First-principles data

crystal	space group	system	functional	remark	result	measured
half-Heusler BiPtDy	-	-	DFT (PBEsol)	-	bulk elastic modulus 89 GPa	-
ReNbS₄	-	ultrathin sheet	r2SCAN+SOC	-	electron affinity (EA) 4.69 eV	-
TiGeSi	F222, No. 22	-	r2SCAN meta-GGA	doubtful: it includes the strain energy of another functional's geometry	formation energy per atom -0.43 eV per atom	-
ordered W₀.₅Mo₀.₅S₁.₅Se₀.₅	P3m1, No. 156	+3% biaxial strain parallel to (0001)	GW (G₀W₀@PBE)	-	theoretical VBM–CBM gap 0.96 eV	-
NbW3Se8	-	sheet, on the lattice of NbW3S8	RPBE	-	electron work function 5.12 eV	-
ordered CdS₀.₅Se₀.₅	P3m1, No. 156	+1.6% biaxial strain parallel to (101̄0)	DFT (PBE)	-	c-axis lattice parameter 28.46 Å; theoretical density 4.918 g/cc; average nearest-neighbor distance ⟨dNN⟩ 2.616 Å; shortest bond length from Cd to its first coordination sphere 2.590 Å; largest Cd–ligand distance in the first coordination shell 2.711 Å; out-of-plane strain ε⊥ for the (101̄0) orientation -1.654 %	-
YLi₂Te₂F	Cmmm, No. 65	-	DFT (PBE)	-	theoretical lowest direct band-gap energy E_dir 0.974 eV	-
MoAl₆O₁₂	R3̄, No. 148	+2.25% shear deformation between [112̄0] and [11̄00]	HSE06 hybrid DFT	-	theoretical VBM–CBM gap 3.67 eV	-
β-lithium aluminide	Fd3̄m, No. 227	uniaxial strain ε = +1% along [001]	PBE+D3(BJ)	-	DOS within ~0.2 eV of EF 0.155 states/eV per atom; average Fermi velocity 5.772 10⁵ m/s; E_strained − E_unstrained 0.187 meV per atom; uniaxial tensile stress (negative in compression) 0.443 GPa	-
FeS2	Pnnm	on the lattice of FeSe2	r2SCAN meta-GGA	doubtful	CBM effective mass 1.75 m₀	-
HgRb₄P₂	R3̄m, No. 166	lattice parameters set to K₄HgP₂ values	PBE0@PBE	-	theoretical VBM–CBM gap 2.34 eV	-
trizinc diarsenide	Pn3̄m, No. 224	at a pressure of 6 GPa	RPBE	doubtful: the pseudopotential, basis or grid may have caused an error	DOS within ~0.2 eV of EF 0.115 states/eV per atom	-
α-cristobalite SiO2	P41212	-	r2SCAN meta-GGA	-	formation energy per atom -3.01 eV per atom	formation enthalpy = -909.5 kJ/mol (α-cristobalite, 298 K)
InGaN2	P3m1	-	PBE+D3(BJ)	-	theoretical VBM–CBM gap 0.29 eV	In0.5Ga0.5N (alloy, wurtzite, P63mc): band gap = 1.75 eV (film, 295 K, optical absorption)
ordered YIn₀.₅Ga₀.₅O₃	P6̄m2, No. 187	at a pressure of 16 GPa	HSE06@PBE	-	theoretical VBM–CBM gap 4.38 eV	-
ordered Sn₀.₇₅Si₀.₂₅O₂	P2, No. 3	-	MACE-MPA-0 (machine-learned potential)	-	bulk elastic modulus 201 GPa	-
Mn2SeTe	R-3m	+3.6% shear strain between [11-20] and [1-100]	DFT (PBEsol)	-	average nearest-neighbor distance ⟨dNN⟩ 2.657 Å; shortest bond length from Se to its first coordination sphere 2.607 Å; largest Se–ligand distance in the first coordination shell 2.657 Å	-
Ni₄HCl	P1̄, No. 2	lattice parameters set to V₄HCl values	DFT (PBE)	-	DOS within ~0.2 eV of EF 1.280 states/eV per atom; spin polarisation near the Fermi level -71.82 %; largest atomic spin magnetic moment 0.725 μB	-
Pb₂BaAs₂O₈	P1, No. 1	-1% biaxial strain parallel to (010)	DFT (PBEsol)	-	theoretical lowest direct band-gap energy E_dir 3.608 eV	-
hafnium(IV) silicate	I4₁/amd, No. 141	-	r2SCAN+SOC	-	theoretical VBM–CBM gap 5.99 eV	HfSiO4 (amorphous): band gap = 6.0 eV
Al₅InN₆	P3m1, No. 156	lattice parameters set to InGa₅N₆ values	DFT-LDA	-	CBM effective mass 0.31 m₀	-
ScInO₃	R3̄c, No. 167	-	DFT (PBE)	-	V/N 12.7 Å³ per atom	-
NiPd	R-3m	-	DFT-LDA	doubtful: the k-mesh, or the interpolation on it, may be too coarse	formation energy per atom 0.09 eV per atom	-
Sn₂CGe	P3m1, No. 156	at a pressure of 8 GPa	DFT-LDA	-	DOS within ~0.2 eV of EF 0.242 states/eV per atom	-
ordered Cd₂Sn₀.₅Si₀.₅O₄	F4̄3m, No. 216	-	DFT (PBE)	without LO-TO splitting	highest phonon wavenumber at q = 0 (without LO–TO splitting) 721 cm-1	-
IrMo	R3̄m, No. 166	+1.5% biaxial strain parallel to (0001)	DFT (PBEsol)	-	out-of-plane strain ε⊥ for the (0001) orientation -0.847 %	-
rock-salt TiC	Fm-3m	-	DFT-LDA	-	DOS within ~0.2 eV of EF 0.152 states/eV per atom; average Fermi velocity 5.534 10⁵ m/s; isotropically averaged Drude plasma energy 3.540 eV; directionally averaged resistivity–mean free path product 24.01 10⁻¹⁶ Ω m²	-
MgZn3O4	Cm	+1.2% biaxial strain in the (100) plane	rigid-ion Morse (force field)	-	E_strained − E_unstrained 1.639 meV per atom; mean in-plane stress σ∥ (positive = tensile) 1.801 GPa	-
ReCrO4	Immm	+2.25% uniaxial strain along [001]	DFT (PBEsol)	-	magnetization M 0.01 Bohr magnetons per atom	-
indium trifluoride	R3̄c, No. 167	R32 starting configuration	vdW-DF-C09	-	formation energy per atom -2.53 eV per atom	formation enthalpy = -1189.9 kJ/mol (298 K)
ordered SrZr₀.₅Ti₀.₅O₃	P4/mmm, No. 123	-	PBEsol+U	-	V/N 13.1 Å³ per atom	-
SrCaCd4P4	C2/m	-	r2SCAN meta-GGA	-	theoretical VBM–CBM gap 1.25 eV	-